First-principles data

compound  space group  system  experiment  theory  remark  result
rhombohedral AlLaO3  -  -  band gap = 5.6 eV (single crystal, optical measurement)  SCAN  -  calculated band gap 4.57 eV
ordered Hf0.2Zr0.4Ti0.4N  I4/mmm, no. 139  -  -  PET-MAD-S 1.6 (machine-learned potential)  -  atomic volume 11.1 A^3/atom
ordered W0.5Mo0.5  Imma, no. 74  (001) facet, film 8.9 angstroms in thickness  -  DFT-LDA  -  work function φ 4.98 eV
ordered In0.5Ga0.5N  P3m1, no. 156  -  -  DFT (PBEsol)  -  atomic volume 13.4 A^3/atom
AlBi2HfTl  P-4m2, no. 115  Ge_Bi defect, substitution level 1/10  -  AM05  -  average DOS within approximately ±0.4 eV of the Fermi level 0.638 states/eV per atom
La2FeCoSi2  P-4m2  -  -  DFT (PBEsol)  -  atomic volume 19.1 A^3/atom
ordered Cs0.25K0.75Cl  R-3m, no. 166  -  -  PET-OMat-S (machine-learned potential)  -  second-order elastic constant C44 10.93 GPa; polycrystalline Poisson's ratio ν (Hill average) 0.267; longitudinal acoustic velocity (polycrystalline average) 3.328 km s⁻¹; polycrystalline shear wave velocity 1.877 km s⁻¹; θD from elastic constants 189.6 K
RuNiSi2  Pmn21  -  -  DFT (PBE)  -  lowest zone-center optical phonon frequency (negative if imaginary) 118.5 cm⁻¹
AuGaO2  P6_3/mmc, no. 194  Ga_Au (q = 0) defect, 32-site supercell  -  DFT (PBE)  -  average DOS within approximately ±0.4 eV of the Fermi level 0.047 states/eV per atom
β-GaSe  P6_3/mmc, no. 194  freestanding sheet, 1-layer  GaSe (P-6m2): ionisation energy = 5.4 eV (ultraviolet photoemission in ultrahigh vacuum)  r2SCAN+D3(BJ)  -  ionization energy 6.15 eV
NiZnAl4  I422  (100) surface, 12.1 Å film  -  r2SCAN meta-GGA  -  work function φ 4.33 eV
Cd2V2O7  C2/m  (110) surface, 5.5 Å film  -  DFT (PBE)  -  calculated band gap 2.55 eV
BeCl2  P-3m1  sheet, 3 layers  -  HSE06 hybrid DFT  -  calculated band gap 7.29 eV
D023 ZrAl3  I4/mmm  neutral Al vacancy (site 2 of 3), 40-atom cell, Al-rich  -  PET-MAD-S 1.6 (machine-learned potential)  -  formation enthalpy 2.15 eV
BiBr2CrS2  Pmm2, no. 25  freestanding sheet, 1-layer  -  rev-vdW-DF2  -  average DOS within approximately ±0.2 eV of the Fermi level 0.222 states/eV per atom; spin polarization around the Fermi energy 99.99 %; largest local magnetic moment (spin contribution) 2.951 μB
MnPtSb  F-43m  -  ordered moment = 4.02 μB (for Mn, XMCD sum rules)  r2SCAN+rVV10  -  average DOS within approximately ±0.2 eV of the Fermi level 0.306 states/eV per atom; mean Fermi speed 8.078 10⁵ m/s; spin polarization around the Fermi energy 41.59 %; largest local magnetic moment (spin contribution) 4.129 μB
Mo5Ti2  Fmmm, no. 69  -  -  MACE-MPA-0 (machine-learned potential)  -  Hill shear modulus 71.20 GPa; Hill-averaged Young's modulus 193.3 GPa; polycrystalline Poisson's ratio ν (Hill average) 0.357
ordered SrZr0.5Ti0.5O3  I4/m, no. 87  Ti_Sr (q = 0) defect, 30-atom supercell, elemental reference states  -  DFT (PBE)  -  formation enthalpy 2.79 eV
CGeSi2  P3m1, no. 156  (11-20) facet, film 3.4 angstroms in thickness  -  PBE+D3(BJ)  doubtful: it includes the strain energy of another functional's geometry  specific surface energy 0.59 J m-2
Ga2Se2Te  R-3m, no. 166  freestanding sheet, 3-layer-thick film  -  rev-vdW-DF2  -  mean NN distance 2.614 Å; height difference Δz between the highest and lowest atoms 25.74 Å; mean interlayer spacing ⟨d⟩ 9.589 Å
F2Fe2O8STe  C2, no. 5  Ni_Fe defect, substitution level 1/4  -  DFT (PBE)  doubtful: it includes the strain energy of another functional's geometry  substitution energy E_sub 2.11 eV
Ge2Si  Pmn21  (100) surface, 4.0 Å film, hydrogen-capped  -  HSE06 hybrid DFT  -  calculated band gap 2.88 eV
R-Nb2O5  C2/m, no. 12  (100) facet, film 6.4 angstroms in thickness  Nb2O5 (phase not stated): ionisation energy = 7.79 eV  HSE06@PBE  -  ionization energy 7.01 eV
Hg2MnS3  I-4m2, no. 119  -  -  DFT (PBE)  -  largest local magnetic moment (spin contribution) 4.108 μB
C2TiV  P4/mmm, no. 123  (110) facet, film 10.5 angstroms in thickness  -  DFT (PBEsol)  -  work function φ 4.12 eV
L12 Fe3Pt  Pm-3m  (111) surface, 4.3 Å film  -  r2SCAN meta-GGA  -  net magnetization 2.46 μB per atom
CCr2NNb2  P4mm, no. 99  (110) facet, film 4.3 angstroms in thickness  -  r2SCAN meta-GGA  -  work function φ 3.93 eV
In4Sb3As  P-43m  -  -  PET-OMAD-S (machine-learned potential)  -  atomic volume 32.9 A^3/atom
TaSiC2  P3m1  Al substituting for Si (site 3 of 3), 11.1% Al  -  DFT (PBE)  -  unit cell dimension a 3.242 Å; c lattice constant 16.53 Å; average nearest-neighbor distance at the 4-coordinate dopant site 2.055 Å; change in average atomic volume 0.793 %
YAlGaN3  Cc  -  -  PET-OMat-S (machine-learned potential)  -  polycrystalline shear wave velocity 3.789 km s⁻¹; θD from elastic constants 535.2 K
Al10As2Sb5P3  Pm  -  -  PET-OMAD-S (machine-learned potential)  -  atomic volume 24.9 A^3/atom
Cd8Hg3S2Se10Zn  P1, no. 1  -  -  PET-OMat-S+D3(BJ) (machine-learned potential)  -  formation enthalpy -0.47 eV atom⁻¹